Computed values

* TiGe3Te8 (#3): optB86b-vdW electronic density of states near the Fermi level (within about 0.4 eV) 0.495 states/eV per atom
* Sn2Pb3SeTe4 (#107), uniaxial strain ∥ [100]: -1.2%: LDA energy relative to the unstrained structure 0.755 meV per atom, σ (uniaxial, tension positive) -0.608 GPa
* GaAuYLi (#216): r2SCAN mean atomic volume 20 Å³ per atom
* Al3Cu (#164): r2SCAN mean atomic volume 15 Å³ per atom
* Cu2InAlS2Se2 (C2): PBEsol lowest optical phonon frequency at Γ (imaginary shown as negative) 60.57 cm^-1
* AlB2-type scandium diboride (#191): mBEEF formation energy -0.8 eV per atom [experiment: formation enthalpy -307 kJ/mol (298 K, solute-solvent drop calorimetry)]
* HfTiNbGe (P4mm): r2SCAN ρ 9.200 g/cm^3, avg. NN distance rNN 2.822 Å, lattice constant a 3.427 Å, cell length c 6.024 Å, Ge-site bond length averaged over the 14 nearest neighbours 3.026 Å
* Cu5Pb (R32): PBEsol formation energy 0.2 eV per atom
* Ti2SiC (#123): MS-B86bl electronic density of states near the Fermi level (within about 0.4 eV) 0.221 states/eV per atom
* wurtzite cadmium selenide: HSE06 theoretical lowest direct bandgap 1.569 eV [experiment: band gap 1.74 eV (α, 298 K)]
* 1T-PtSe2 (P-3m1): r2SCAN+D3(BJ) lattice constant a 3.728 Å, cell length c 5.241 Å, ρ 9.290 g/cm^3, avg. NN distance rNN 2.513 Å, avg. distance from Se to its 3 NNs 2.513 Å [experiment: a = 3.728, c = 5.081 Å (1T), density 9.53 g/cm³]
* WH (tungsten monohydride) (#194), -4.5% (0001) biaxial strain, out-of-plane dimension fixed: MACE-MPA-0 (machine-learned potential) energy relative to the unstrained structure 93.90 meV per atom, average in-plane stress (tensile positive) -40.42 GPa
* Ga2NiRh3 (#65): PBEsol incompressibility 224 GPa
* VIr2Zn (P4/mmm): PBEsol mean atomic volume 13 Å³ per atom
* VScO3 (#161): PBEsol+DMFT largest local d moment surviving at long times in the paramagnet 1.916 Bohr magnetons, highest instantaneous on-site magnetic moment of the d electrons 2.136 Bohr magnetons
* SnAuMg4 (#97): r2SCAN (remark: without LO-TO splitting) highest optical phonon frequency at Γ 262 cm^-1